GFN1-xTB (tight binding) run on rock-salt InN, uniaxial strain ε = -1% along [111] (remark: without LO-TO splitting) finished: highest zone-center phonon = 259 cm-1 [experiment: InN (F-43m): highest zone-centre phonon 457 cm⁻¹ (film, Raman scattering)]